Computed values

Calculations on Ca2La2Ir3RuSn4 [Fmm2] with r2SCAN yield a mean Ir–neighbor distance (4 nearest neighbors) of 2.713 Å. Calculations on monoclinic CdHgSeTe [Pm] with Stillinger-Weber (force field) yield an atomic volume of 30.8 Å³/atom. Calculations on cubic BTaO4 [F-43m] with LDA+U yield a G_Hill of 37.68 GPa, an E_VRH of 104.2 GPa, a Poisson's ratio (Voigt–Reuss–Hill average) of 0.383, a longitudinal sound velocity vl (polycrystalline) of 7.087 km s⁻¹ and a shear sound speed (polycrystalline) of 3.088 km s⁻¹. With HISS, we obtain for cubic MgScPtAu [F-43m] an atomic volume of 17.6 Å³/atom. Calculations on hexagonal SiC (silicon carbide) [P-6m2] (+1% uniaxial strain along [11-20]) with r2SCAN+rVV10 (remark: doubtful: two programs disagree under rev-vdW-DF2) yield an orientation-averaged phonon thermal conductivity at 300 K of 110.7 W/(m·K), a κ_lat ⊥ c at 300 K of 163.3 W/(m·K), a phonon thermal conductivity along the c-axis at 300 K of 5.544 W/(m·K) and an isotopically pure lattice thermal conductivity κ_pure at 300 K, averaged over x, y and z of 113.8 W/(m·K). When unstrained SiC (4H, P63mc) is measured, the thermal conductivity is 345 W/(m K) (single crystal, along c, 300 K, semi-insulating). When unstrained SiC (hexagonal α, P63mc) is measured, the thermal conductivity is 490 W/(m K) (single crystal, in the basal plane, 298 K). When unstrained SiC (α, P63mc) is measured, the thermal conductivity is 490 W/(m K) (300 K). Calculations on In3AsO4 [P63] with PBEsol yield a min. optical phonon freq. at Γ (imag. as negative) of 42.66 cm⁻¹. Calculations on hexagonal HfCuZn4 [P6/mmm] with r2SCAN yield a ρ0λ along c of 7.732 10⁻¹⁶ Ω m². With HSE06, we obtain for orthorhombic germanium monosulfide [Pnma] (+3% shear strain between [010] and [100]) a calculated smallest valence-to-conduction band gap at the same k-point of 1.746 eV. In the lab, unstrained GeS (Pnma) shows a smallest direct gap of 1.7 eV (single crystal, 20 K, photoreflectance). Calculations on rhombohedral CaZnBr2 [R-3m] with LDA (remark: doubtful: it includes the strain energy of another functional's geometry) yield a ΔHf of -1.36 eV atom⁻¹. With PBEsol, we obtain for cubic ZrPd2Al [Fm-3m] (on the lattice of ZrPd2In) an electronic density of states near the Fermi level (within about 0.2 eV) of 0.713 states/eV per atom and a mean Fermi velocity ⟨vF⟩ of 3.950 10⁵ m/s. Calculations on tetragonal Nb3Mn2Pd [P4/mmm] with HISS yield a calculated band gap of 0.00 eV. Calculations on spinel CdIn2O4 [Fd-3m] (-0.5% uniaxial strain along [001]) with PET-OMat-S (machine-learned potential) yield a min. optical phonon freq. at Γ (imag. as negative) of 80.29 cm⁻¹. With r2SCANh, we obtain for tetragonal MgBeGe2P4 [I-4] (-3.6% biaxial strain in the (001) plane) a calculated smallest valence-to-conduction band gap at the same k-point of 2.150 eV, an elastic strain energy of 22.38 meV per atom and an average in-plane stress (σxx + σyy)/2 (tensile > 0) of -5.324 GPa. With PET-OMat-S (machine-learned potential), we obtain for cubic ZrAuGa [F-43m] a longitudinal sound velocity vl (polycrystalline) of 4.406 km s⁻¹, a shear sound speed (polycrystalline) of 2.248 km s⁻¹ and a θD^el of 272.4 K. Calculations on cubic Ta3Pt [Pm-3n] with HSE06 yield a calculated band gap of 0.00 eV. Measurements on it find a band gap of 0 eV (A15, a metal, no gap). With r2SCAN, we obtain for tetragonal In2Ga2AlAs5 [I-4m2] (remark: without LO-TO splitting) a highest phonon wavenumber at q = 0 (without LO–TO splitting) of 366 cm⁻¹. Calculations on MoRh3Zn2 [P4/mmm] with PBEsol yield an atomic volume of 13.5 Å³/atom. Calculations on tetragonal In5PAs4 [I-4m2] (-1.2% biaxial strain in the (001) plane) with r2SCAN yield an atomic volume of 27.6 Å³/atom. With r2SCAN, we obtain for trigonal VMo3N4 [P-3m1] an atomic volume of 9.7 Å³/atom. With HSE06, we obtain for Sr2PdZnN [P4/mmm] a calculated band gap of 0.00 eV. Calculations on tetragonal Hf3TiRh2 [P4mm] (-0.75% biaxial strain in the (001) plane) with PBEsol yield a min. optical phonon freq. at Γ (imag. as negative) of 66.97 cm⁻¹. Calculations on triclinic HgTlAlSeTe3 [P1] with PBEsol yield a min. optical phonon freq. at Γ (imag. as negative) of 35.83 cm⁻¹. With rVV10, we obtain for rhombohedral Pb2Bi2STe4 [R3m] a bulk elastic modulus of 33 GPa. Calculations on Mg2Pd3Ga [P-3m1] with HSE06 yield an atomic volume of 15.3 Å³/atom. Calculations on trigonal RbLi2ScP2 [P-3m1] with LDA yield a calculated band gap of 0.76 eV. Calculations on trigonal Mo3Se4Te2 [P-3m1] with vdW-DF2 yield an atomic volume of 25.4 Å³/atom. Calculations on FeCu4S4 [I-42m] (at 3 GPa) with PBEsol yield an electronic density of states near the Fermi level (within about 0.2 eV) of 0.344 states/eV per atom, a spin polarization near the Fermi level of 79.69 % and a largest atomic spin magnetic moment of 2.854 μ_B. With vdW-DF2, we obtain for hexagonal TiS (titanium monosulfide) [P63/mmc] (-1.2% uniaxial strain along [1-100]) a min. optical phonon freq. at Γ (imag. as negative) of 205.6 cm⁻¹. Calculations on tetragonal K4OBrI [I4mm] with LDA yield a calculated smallest valence-to-conduction band gap at the same k-point of 1.003 eV. With Stillinger-Weber (force field), we obtain for orthorhombic Cd2Hg2ZnS5 [Imm2] (remark: without LO-TO splitting) a highest phonon wavenumber at q = 0 (without LO–TO splitting) of 437 cm⁻¹. Calculations on NaLiBe2P2 [P-3m1] with HSE06 yield an atomic volume of 15.4 Å³/atom. With PET-OMAD-S (machine-learned potential), we obtain for CdPbPAs [R3m] an atomic volume of 27.9 Å³/atom.